Crystal & Symmetry & Case & Theory & Remark & Result & observed \\
\hline
WPd6Ga & P4/mmm & - & DFT-LDA & - & density of states within about 0.2 eV of the Fermi level 0.718 states/eV per atom & - \\
Nb$_{5}$Si$_{3}$ & I4/mcm, tetragonal & -1.5% uniaxial strain along [100] & HSE & - & volume 15.8 Å³ per atom & unstrained Nb5Si3 (I4/mcm): volume 16.03 Å³/atom (diffraction) \\
quaternary Heusler CrFeCoGe & F-43m & - & SCAN+rVV10 & doubtful: it includes the strain energy of another functional's geometry & formation energy -0.07 eV per atom & - \\
ordered RhSbSe$_{0.25}$S$_{0.75}$ & R3, rhombohedral & +1.5% biaxial strain in the (0001) plane & r²SCAN & - & volume 19.3 Å³ per atom & - \\
Cs3NaTe4 & Immm & +1.6% uniaxial strain along [001] & PET-OMAD-S (machine-learned potential) & - & energy relative to the unstrained cell 0.873 meV/atom; uniaxial stress, positive in tension 0.370 GPa & - \\
C24H14N2O2S2 & P21/c & - & DFT-LDA & - & volume 9.4 Å³ per atom & volume 10.27 Å³/atom (100 K, diffraction) \\
SrCuSeF & P4/nmm & - & HSE & - & theoretical band gap 2.43 eV & SrCuSeF (P4/nmm): band gap 2.8 eV (film, UV-vis-NIR optical transmission) \\
C2H8MgN2O4S2 & P21/c & at 8 GPa & HSE06+D3 & - & theoretical band gap 4.94 eV & - \\